Computed values

BaNb2O6 in C2/m by WC => calculated maximum gap around the Fermi energy 3.483 eV, calculated energy gap between occupied and unoccupied states 3.483 eV [experimental value: BaNb2O6 (C2221): band gap = 3.84 eV (powder, diffuse reflectance)]
Fe2HfSi2 in Pbcm, (010) surface, 13.9 Å film by vdW-DF-C09 (remark: doubtful: it includes the strain energy of another functional's geometry) => surface energy 2.85 J m-2
VZr4C2N3 in Imm2, neutral carbon vacancy defect (Va_C) (site 1 of 2), supercell size: 30 atoms, reference: pure elements by DFT (r2SCAN) => formation enthalpy 1.10 eV
Ga4Co2RuY in R-3m by BEEF-vdW => N(E) within ~0.4 eV of EF 0.594 states/eV per atom
Sn4Ag3AuBa2 in P-4m2, gold-site indium (In_Au), sublattice concentration 1/4 by HSEsol => N(E) within ~0.4 eV of EF 0.377 states/eV per atom
Sc2SbSe in R-3m by MACE-MPA-0 (machine-learned potential) => ΔEf -1.27 eV per atom
Al2TaTi4C3 in R3m, carbon-site chlorine (Cl_C) (site 3 of 3), sublattice concentration 1/12 by N12 => N(E) within ~0.4 eV of EF 0.397 states/eV per atom
Pt2ZrSe4Te2 in P3m1, neutral selenium-on-tellurium antisite defect (Se_Te) (next to 3 Pt), supercell size: 36 atoms, reference: pure elements by HSE06+D3(BJ) (remark: doubtful: it includes the strain energy of another functional's geometry) => formation enthalpy 0.08 eV
chalcopyrite zinc silicon arsenide in I-42d by DD-PBE0 => calculated maximum gap around the Fermi energy 1.526 eV, calculated energy gap between occupied and unoccupied states 1.526 eV [experimental value: band gap = 1.7 eV (chalcopyrite, 298 K)]
Ga4InNAs4(11-20) surface in R3m, 7.8 Å slab by HISS => calculated smallest direct gap 1.867 eV
SC16 gallium arsenide in Pa-3, gallium-site beryllium (Be_Ga), sublattice concentration 1/32 by GAM (remark: doubtful: it includes the strain energy of another functional's geometry) => substitutional energy 1.68 eV
Al5Ga3P8 in R3m, gallium-site zinc (Zn_Ga) (site 1 of 3), sublattice concentration 1/9 by DFT (r2SCAN) => lattice parameter along the a axis 3.866 Å, lattice constant c 75.77 Å, average of the 4 shortest interatomic distances from the doping site 2.367 Å, change in cell volume per atom -0.092 %
Al5NiCo2Ir2 in P2/m by DFT (r2SCAN) => N(E) within ~0.2 eV of EF 0.393 states/eV per atom
Al2Mo4WTa(11-20) surface in R-3m, 4.4 Å slab by DFT (PBEsol) => E_vac − EF 4.52 eV
GaAuZr, (11-20)-oriented film, ca. 9 Å thick, outermost gold exchanged for silver by DFT-LDA => N(E) within ~0.2 eV of EF 0.968 states/eV per atom
HfZnN2 in I-42d by DFT (r2SCAN) => V/N 13.4 A^3/atom
VNi3Se4 in P-43m, Ta substituting for V, 1 in 4 by AM05 (remark: doubtful: it includes the strain energy of another functional's geometry) => substitutional energy 0.21 eV
CsCl-type TlLa(110) surface in Pm-3m, 5.5 Å slab by DFT-LDA => N(E) within ~0.2 eV of EF 1.036 states/eV per atom
CaIrGa3 in I4mm by PET-MAD-S 1.6 (machine-learned potential) => VRH shear modulus G 20.48 GPa, Young's modulus (Voigt–Reuss–Hill average) 56.06 GPa, C11 92.38 GPa, C12 43.48 GPa, C13 72.61 GPa, C33 111.9 GPa
Co5Ni2Al5 in C2, neutral Co-on-Al antisite (next to 8 Al, 2 Co and 2 Ni), 36-atom cell by DFT (PBEsol) => average outward displacement of the defect's nearest neighbors -0.033 Å, largest atomic shift in the host crystal 0.114 Å
Al2BiTiO6 in R3 by r²SCAN+D3(BJ) => spin polarization near the Fermi level 99.92 %, largest atomic spin magnetic moment 0.789 Bohr magnetons
chalcopyrite SnCdSb2(110) surface, 18.4 Å slab by r²SCAN+SOC (remark: doubtful: it includes the strain energy of another functional's geometry) => surface energy 0.46 J m-2
Al4Ni3Rh in P4/mmm by PET-OMat-S (machine-learned potential) => V/N 12.4 A^3/atom
SrCF(010) surface in C2/m, 8.1 Å slab by DFT (PBEsol) => surface energy 0.65 J m-2
Y2Pd5Ag in I4/mmm, neutral Y-on-Ag antisite, 32-atom cell by r²SCAN+SOC => N(E) within ~0.4 eV of EF 0.277 states/eV per atom
Fe2BaH6, (10-11)-oriented film, film thickness ~9 Å, plane indexed on the ordered lattice by hybrid DFT (HSE06) => N(E) within ~0.2 eV of EF 0.044 states/eV per atom, spin polarization near the Fermi level 95.50 %, largest atomic spin magnetic moment 2.835 Bohr magnetons
Ir2ZrSi(001) surface in Cmcm, 3.4 Å slab by v2-sregTM => N(E) within ~0.2 eV of EF 1.516 states/eV per atom
RuBa2O2Se2(010) surface in C2/m, 10.0 Å slab by hybrid DFT (HSE06) => IP 3.25 eV
Ga2NP(110) surface in Pmc21, 6.1 Å slab by hybrid DFT (HSE06) => surface energy 0.69 J m-2
gadolinium chromate(V) zircon by PBEsol+SOC => N(E) within ~0.4 eV of EF 0.435 states/eV per atom, largest atomic spin magnetic moment 6.762 Bohr magnetons, maximum absolute m_orb over all atomic sites 0.020 Bohr magnetons [experimental value: ordered moment = 6.8 μB (for Gd, 2 K, neutron powder diffraction)]
ZrHf4Se10 in C2/m by HSE06+D3 => V/N 25.6 A^3/atom
AgY4(101) surface in I4/mmm, 3.5 Å slab by DFT (r2SCAN) => mean nearest-neighbour distance 3.292 Å, film thickness (nucleus to nucleus) 2.647 Å, shortest interatomic contact 3.247 Å